{"formula": "half-Heusler LiInSn", "xc": "r²SCAN", "B0 [GPa]": 40}
{"formula": "B1 Br4 K1", "sg": "Pmn21", "xc": "PBE", "net magnetization [μB/atom]": 0.00}
{"formula": "As3 C1 Zr5", "sg": "P63/mcm", "xc": "r²SCAN", "net magnetization [μB/atom]": 0.00}
{"formula": "Ti2Ge3O10", "sg": "Pmn21", "xc": "r²SCAN", "formation energy [eV per atom]": -2.41}
{"formula": "Br2 Cl1 Ga3 S3", "sg": "P21", "xc": "PBE", "cell volume per atom [Å3/atom]": 36.2}
{"formula": "F5 O1 V2", "sg": "P1", "xc": "r2SCAN+U", "computed smallest direct gap [eV]": 1.41}
{"formula": "CaTi3O5", "sg": "Cmcm", "xc": "r²SCAN", "computed bandgap energy [eV]": 0.00}
{"formula": "Cr1 N6 Re1 Th2", "sg": "Fm-3m", "xc": "r²SCAN", "max. atomic moment [Bohr magnetons]": 1.60, "magnetization [T]": 0.00, "modulus of the electron spin polarization P(EF) [%]": 0.0}
{"formula": "Ba1 K1 O6 W2", "sg": "P4/mmm", "xc": "r²SCAN", "remark": "the magnetic order is undecided", "max. atomic moment [Bohr magnetons]": 0.17, "magnetization [T]": 0.00, "modulus of the electron spin polarization P(EF) [%]": 0.0, "ferromagnetic stabilization energy relative to the lowest competing magnetic order [meV per magnetic atom]": -3}
{"formula": "Ca2 Te5 Y2", "sg": "R-3m", "xc": "r2SCAN+rVV10", "exfoliation energy per unit area [meV/Å²]": 15.5}
{"formula": "Fe2OCl4·4H2O", "sg": "P-42m", "case": "double counting: following, kelvin: 600", "xc": "PBEsol+DMFT at 600 K", "share of the density of states projected onto magnetic ions at the poorer gap edge in dynamical mean-field theory (0 if there is no gap or a wide band sets it) [%]": 47}
{"formula": "Ba1 Bi2 Hf1 O6", "sg": "R3", "xc": "r2SCANh", "net magnetization [μB/atom]": 0.00}
{"formula": "Hg2GeSe4", "sg": "I-42m", "xc": "HSEsol", "computed smallest direct gap [eV]": 1.36, "D_calc [g/cm³]": 6.80, "signed distance to the hull of all other phases (positive above) [meV/atom]": 10, "measured": "Hg2GeSe4 (low-temperature tetragonal, I-4): band gap = 1.17 eV; Hg2GeSe4 (tetragonal, low-temperature modification, I-4): density = 7.2 g/cm³ (calculated from X-ray cell)"}
{"formula": "Cs2 O7 S2", "sg": "C2", "xc": "r²SCAN", "D_calc [g/cm³]": 3.20, "signed distance to the hull of all other phases (positive above) [meV/atom]": 12, "energy of cohesion [eV per atom]": 4.27}
{"formula": "Mg3MoO6", "sg": "R3", "xc": "r²SCAN", "net magnetization [μB/atom]": 0.00}
{"formula": "HgZnTe2", "sg": "Pmc21", "xc": "PBE", "cell volume per atom [Å3/atom]": 33.0}
{"formula": "Ag1 Bi1 Te2", "sg": "R-3m", "xc": "HSEsol", "computed bandgap energy [eV]": 0.17, "measured": "Ag1 Bi1 Te2 (rocksalt (B1), Fm-3m): band gap = 0.3 eV"}
{"formula": "As1 Au1 Cs1", "sg": "Cmce", "xc": "HSE06", "computed smallest direct gap [eV]": 1.51}
{"formula": "I5 In4 Rb1", "sg": "P4/mmm", "xc": "r2SCAN+rVV10", "net magnetization [μB/atom]": 0.00}
{"formula": "B2 C1 Rh2 Y1", "sg": "I4/mmm", "case": "(112) surface", "xc": "r²SCAN", "specific surface energy [J m-2]": 1.71}
{"formula": "Ba1 Be1 O4 Si1", "sg": "Cm", "xc": "PBE0", "net magnetization [μB/atom]": 0.00}
{"formula": "bunsenite (NiO)", "case": "bands: r2scan", "xc": "r²SCAN", "W (frontier d-orbital bandwidth) [eV]": 4.44, "maximum hopping amplitude t_max of the frontier d bands [eV]": 0.364, "spread of the on-site energies of the frontier d orbitals [eV]": 1.49}
{"formula": "F4 K1 Tl1", "sg": "P21/m", "xc": "r²SCAN", "formation energy [eV per atom]": -2.36}
{"formula": "Be1 O6 P2", "sg": "Ibam", "xc": "PBE0", "cell volume per atom [Å3/atom]": 12.1, "measured": "Be1 O6 P2 (P21/c): volume = 11.51 Å³/atom (diffraction)"}
{"formula": "Cu1 Mo1 O6 Pb2", "sg": "C2/c", "xc": "r²SCAN", "D_calc [g/cm³]": 6.35, "energy of cohesion [eV per atom]": 4.74}
{"formula": "Cl6 Co2 Cr1", "sg": "Pnnm", "xc": "r2SCAN+U+rVV10", "maximum altermagnetic spin splitting [eV]": 0.27, "avg. altermagnetic splitting ΔE_avg [eV]": 0.114}
{"formula": "Mn1 Pd1 Si1", "sg": "P-62m", "xc": "PBE", "max. atomic moment [Bohr magnetons]": 3.21, "magnetization [T]": 0.86, "modulus of the electron spin polarization P(EF) [%]": 54, "ferromagnetic stabilization energy relative to the lowest competing magnetic order [meV per magnetic atom]": 67}
{"formula": "Ga2 Ni2 Ti1 V1", "sg": "P63/mmc", "xc": "PBE", "cell volume per atom [Å3/atom]": 13.5}
{"formula": "F6 Li2 Mn1 V1", "sg": "R3", "xc": "r2SCAN+U", "D_calc [g/cm³]": 3.42, "signed distance to the hull of all other phases (positive above) [meV/atom]": 42}
{"formula": "Na2GeTeO6", "sg": "R3", "xc": "PBE", "formation energy [eV per atom]": -1.50}
{"formula": "Al2 H3 O12 P3", "sg": "P1", "xc": "DD-r2SCANH", "lowest direct band-to-band transition energy minus band gap in DD-r2SCANH [eV]": 0.00}
{"formula": "Heusler Pd2TiAl", "xc": "r²SCAN", "computed bandgap energy [eV]": 0.00}